First-principles data

Calculations on In5As4Sb (R-3m) with DFT-PBEsol yield a near-Fermi-level density of states (DOS, window half-width ≈ 0.2 eV) of 0.546 states/eV per atom.

With DFT-r2SCAN, we obtain for Pb6CdSnTe8 (P2/m) an effective mass of electrons of 0.16 mₑ.

Calculations on triclinic C10H4O2S4 (P-1, triclinic) with r2SCAN+rVV10 yield an E_f of -0.1 eV atom⁻¹.

Calculations on monoclinic C12H4Cl4S4 (P21/c, monoclinic) (at a pressure of 4 GPa) with r2SCAN+D3(BJ) yield a lattice constant a of 3.706 Å, a b of 13.43 Å, a unit-cell parameter c of 11.94 Å, a density of 2.340 g/cm3, a mean NN distance of 1.403 Å and a shortest C–neighbor distance in the first coordination shell of 1.077 Å. In experiments on C12H4Cl4S4 (P21/c), a = 4.289, b = 13.968, c = 11.991 Å (single crystal, 123.1 K, single-crystal X-ray diffraction, on the paper's own axes).

Calculations on triclinic C10H8Cl2CuI2N2 (P-1, triclinic) (uniaxial ε_[100] = +1.5%, ε_⊥ = 0) with rVV10 yield a net spin moment of 0.0 μ_B/atom.

Calculations on Sc2InN (R-3m) (-1% uniaxial strain along [0001]) with DFT-PBEsol yield an average volume per atom of 17 Å³/atom.

Calculations on monoclinic Si2PN3 (P21, monoclinic) (in the unit cell of Ge2PN3) with DFT-PBEsol yield an absorption edge at α = 10 μm⁻¹ of 2.247 eV, a spectral reflectance at 589 nm of 32.45 %, an index of refraction at 589 nm of 3.625, a 589 nm extinction coefficient of 0.273, an index of refraction at 193 nm of 2.365 and a 193 nm extinction coefficient of 1.844.

With PET-OMat-S (machine-learned potential), we obtain for tetragonal Al8P2As4BiSb (I-42m, tetragonal) an E_f of -0.4 eV atom⁻¹.

With SevenNet-l3i5 (machine-learned potential), we obtain for hexagonal RhAl3 (P63/mmc, hexagonal) a C44 of 10.58 GPa, a Hill-averaged Poisson ratio of 0.433, a longitudinal sound velocity v_l (polycrystalline) of 5.646 km s⁻¹, a polycrystalline transverse sound velocity of 1.942 km s⁻¹ and an elastic Debye temperature θ_D of 263.9 K.

Calculations on tetragonal BeAg2HfS4 (I-42m, tetragonal) with DFT-HSE06 yield a calculated band gap of 2.9 eV.

With PET-OMat-S (machine-learned potential), we obtain for tetragonal CsKCa2P2 (P4mm, tetragonal) a C44 of 2.48 GPa and a Hill-averaged Poisson ratio of 0.344.

Calculations on orthorhombic Ge2Si2C (Imm2, orthorhombic) (-2.4% isotropic strain within the (100) plane) with GFN1-xTB (tight binding) yield a near-Fermi-level density of states (DOS, window half-width ≈ 0.2 eV) of 0.096 states/eV per atom, a strain energy per atom of 11.50 meV atom⁻¹ and an average in-plane stress (tensile positive) of -4.218 GPa.

Calculations on rhombohedral Rb2K2ZnP2 (R-3m, rhombohedral) (uniaxial strain ε = +1.2% along [1-100]) with DFT (LDA) yield a calculated direct band gap of 1.052 eV.

Calculations on trigonal Ru2Pt7 (P-31m, trigonal) with AM05 yield an average volume per atom of 14 Å³/atom.

Calculations on orthorhombic B4N3As (Amm2, orthorhombic) with DFT-r2SCAN yield a lattice constant a of 2.776 Å, a b of 5.661 Å, a unit-cell parameter c of 7.963 Å, a density of 4.252 g/cm3 and a mean NN distance of 1.648 Å.

With DFT-HSE06, we obtain for cubic SrTiO3 (Pm-3m) (+4.5% shear strain between [001] and [110]) an absorption edge at α = 10 μm⁻¹ of 4.104 eV, an index of refraction at 589 nm of 2.228, a 589 nm extinction coefficient of 0.000 and an index of refraction at 193 nm of 2.127. In the lab, unstrained SrTiO3 (cubic perovskite, Pm-3m) shows a refractive index of 2.38 (single crystal, n0).

With DFT-r2SCAN, we obtain for tetragonal Hf3ZrO8 (I-42m, tetragonal) (+2% biaxial (001) strain at constant perpendicular cell length) a lowest ω_opt(Γ) (< 0 if imaginary) of -52.36 cm⁻¹, an ε_∞ (isotropic average) of 4.823, an orientationally averaged refractive index in the long-wavelength limit of 2.196 and an extraordinary minus ordinary refractive index of -0.156.

Calculations on hexagonal HfRuGe (P-6m2, hexagonal) (in the unit cell of NbRuGe) with DFT-HSE06 yield a near-Fermi-level density of states (DOS, window half-width ≈ 0.2 eV) of 0.495 states/eV per atom, an avg. Fermi velocity v_F of 5.652 10⁵ m/s, a VRH shear modulus G of 77.48 GPa, an isotropic Young's modulus in the Voigt–Reuss–Hill (VRH) scheme of 211.8 GPa, a C11 of 428.2 GPa and a C12 of 261.9 GPa.

Calculations on monoclinic CrV2NbN4 (C2/m, monoclinic) with MACE-MPA-0 (machine-learned potential) yield a lowest ω_opt(Γ) (< 0 if imaginary) of -51.53 cm⁻¹.

Calculations on rhombohedral LuInO3 (R3c, rhombohedral) (in the unit cell of LuBiO3) with optB88-vdW yield an effective mass of electrons of 0.26 mₑ.

Calculations on PdAu2 (C2/m) (-2.4% uniaxial strain along [010]) with TM yield a near-Fermi-level density of states (DOS, window half-width ≈ 0.2 eV) of 0.363 states/eV per atom.

With DFT-HSE06, we obtain for Mg3Ni2In2 (R-3m) an average volume per atom of 18 Å³/atom.

With MACE-MPA-0 (machine-learned potential), we obtain for orthorhombic MoPd4Ag (Pmmm, orthorhombic) an E_f of -0.1 eV atom⁻¹.

With CAM-B3LYP, we obtain for orthorhombic MgPb3Se2Te2 (Cmmm, orthorhombic) an absorption edge at α = 10 μm⁻¹ of 3.920 eV, a spectral reflectance at 589 nm of 28.02 %, an index of refraction at 589 nm of 3.249, a 589 nm extinction coefficient of 0.000, an index of refraction at 193 nm of 1.514 and a 193 nm extinction coefficient of 3.525.